Computed values

Crystal  Symmetry  Case  Method  Remark  Result  experiment
GeBi2Sb2Te7  P3m1  +1% biaxial strain in the (0001) plane  HSE06@PBE  doubtful: the step to a band edge, which was taken from another method's bands, may not hold here  computed band gap 0.40 eV  -
dolomite-type MgCdC2O6  R-3  -  DFT-PBE  -  lattice constant a 4.846 Å; lattice constant c 15.85 Å; density 3.967 g/cm³; mean distance to the nearest neighbour 1.485 Å; shortest distance from C to its first shell of neighbours 1.298 Å; longest distance from C to its first shell of neighbours 1.298 Å  a = 4.782, c = 15.697 Å (powder XRD)
CuCo2O3  I4/mmm  -  SevenNet-0 (machine-learned potential)  not the ground state; doubtful: it relaxed to a cell whose proportions differ from the given one's by over 8%; without LO-TO splitting  top optical phonon 327 cm⁻¹  -
Li$_{2}$NiHfS$_{4}$  P2/m  in the Li$_{2}$NiTiS$_{4}$ lattice  DFT-PBEsol  doubtful  density of states within about 0.2 eV of the Fermi level 0.398 states/eV per atom  -
NaAgGa$_{2}$S$_{4}$  C2/m  at a pressure of 1 GPa  TPSS  -  computed smallest direct gap 1.228 eV  -
PbC3O8  Immm  -  DFT-PBEsol  -  energy of formation 0.32 eV per atom  -
half-Heusler HfPtSn  -  -  GW (G0W0@PBEsol)  -  computed band gap 1.25 eV  -
Bi$_{2}$Sb$_{2}$S$_{3}$Se$_{3}$  R3m  -  revPBE+D3  -  energy of formation -0.39 eV per atom  -
Al$_{3}$PAsSb  Cm  in the Ga$_{3}$PAsSb lattice  DFT-PBEsol  -  mean distance to the nearest neighbour 2.423 Å; mean distance from the Al site to its 4 nearest neighbours 2.486 Å  -
Ta  Im-3m  -  DFT-PBE  -  volume 18.3 Å³ per atom  volume 18.06 Å³/atom (diffraction)
scheelite-type HfGeO$_{4}$  -  shear strain of +2.25% between the [100] and [001] directions  DFT-r2SCAN  -  computed smallest direct gap 5.053 eV  -
KScTi$_{2}$O$_{6}$  Pmm2  -  DFT-r2SCAN  doubtful  mean electron mass 1.46 electron masses  -